PdCuZnAl (#216) by r2SCAN meta-GGA -> calculated bandgap 0.00 eV
SnGe4Si (Imm2), at 1.5 GPa by HSE06 hybrid DFT -> calculated bandgap 0.61 eV
CsHO (#36), on the lattice of RbHO by HSE06 hybrid DFT -> calculated bandgap 5.28 eV
Ti$_{2}$MoAl$_{3}$ (#65) by DFT-LDA -> calculated bandgap 0.00 eV
Mg5ZnS2Te4 (P3m1), +2.4% biaxial strain in the (0001) plane, other dimensions held by r2SCAN meta-GGA -> calculated bandgap 2.19 eV
Sr2AlFeO6 (Fm-3m) by DFT (PBEsol) (remark: not the ground state) -> calculated bandgap 0.00 eV
GeSiC2 (P-6m2), +1% uniaxial strain along [11-20] by rev-vdW-DF2 -> calculated bandgap 1.43 eV
VMoO5 (P4/n) by HSE06+D3(BJ) -> calculated bandgap 2.50 eV; vs observed: optical gap = 0.9 eV (direct allowed plot, lower of two edges, photoacoustic spectroscopy)
strontium aluminum niobate (#87), +2.4% uniaxial strain along [110], other dimensions held by DSH+SOC -> calculated bandgap 5.68 eV
Cu$_{3}$NbSe$_{3}$Te (#160) by r²SCAN+SOC -> calculated bandgap 1.29 eV
h-BN (P63/mmc), +1.2% uniaxial strain along [1-100] by GW (G₀W₀@HSE06) -> calculated bandgap 6.31 eV; vs observed: unstrained BN (hexagonal, P63/mmc): band gap = 5.9 eV
Ca$_{2}$SnF$_{8}$ (#12), +2.25% shear strain between [010] and [001] by r²SCAN+D3(BJ) -> calculated bandgap 5.71 eV
BaAgO$_{2}$ (#12), on the lattice of SrAgO2 by r²SCANh -> calculated bandgap 1.60 eV
TiNb$_{2}$AlC$_{2}$ (#194) by DFT-LDA -> calculated bandgap 0.00 eV
Mg3AlN3 (P4/mmm) by r2SCAN meta-GGA -> calculated bandgap 0.00 eV
barium hafnium sulfide (#167) by r²SCAN+SOC -> calculated bandgap 1.43 eV
Hf₂NbIrO₈ (Cmm2, #35) by HSE06 hybrid DFT -> calculated bandgap 1.95 eV
In$_{3}$Al$_{4}$P$_{7}$ (#160), +1.2% uniaxial strain along [1-100] by HISS -> calculated bandgap 2.21 eV
GaAl3N4 (P-43m), -0.75% biaxial strain in the (001) plane by LAK -> calculated bandgap 4.40 eV; vs observed: Al0.75Ga0.25N (alloy, wurtzite, P63mc): band gap = 5.25 eV (film, 300 K, deep-UV photoluminescence)
AgAlTeSe (Pm) by PBEsol+D3(BJ) -> calculated bandgap 0.00 eV
Co$_{3}$Si (#194), +1% biaxial strain in the (10-10) plane by HISS -> calculated bandgap 0.00 eV; vs observed: unstrained Co3Si (phase not stated): band gap = 0 eV (metallic, no gap)
AlGaV$_{2}$O$_{8}$ (#12) by HSE06 hybrid DFT -> calculated bandgap 4.74 eV
HfZrCr2Mo2 (Imm2) by HSE03 -> calculated bandgap 0.00 eV
RbNaSc$_{2}$S$_{4}$ (#187) by WC -> calculated bandgap 1.60 eV